Compound, Symmetry, Case, measured, Functional, Result
CaMgS2, Cmcm, -, -, GGA-PBEsol, relative energy vs. the R-3m polymorph 76.87 meV/atom
ZrTa2Ru, "P4mm, No. 99", -, -, r2SCAN meta-GGA, "bulk resistivity × MFP, basal plane 7.595 10⁻¹⁶ Ω m²; ρλ figure of merit for c-axis transport 16.44 10⁻¹⁶ Ω m²"
RbSnH2, C2, -, -, HSE06 hybrid DFT, average volume per atom 30 Å³ per atom
titanium nitride bromide (TiNBr), "R-3m, No. 166", -1% uniaxial strain along [11-20], unstrained TiNBr (Pmmn): volume = 18.26 Å³/atom (diffraction), HSE06+D3(BJ), average volume per atom 15 Å³ per atom